First-principles data

When Sb2Se2Te (R3m) is measured, the volume is 28.79 Å³/atom (diffraction). When Sb2Se2Te in R3m is calculated with PBEsol+D3(BJ), the cell volume per atom is 26.3 Å³ per atom.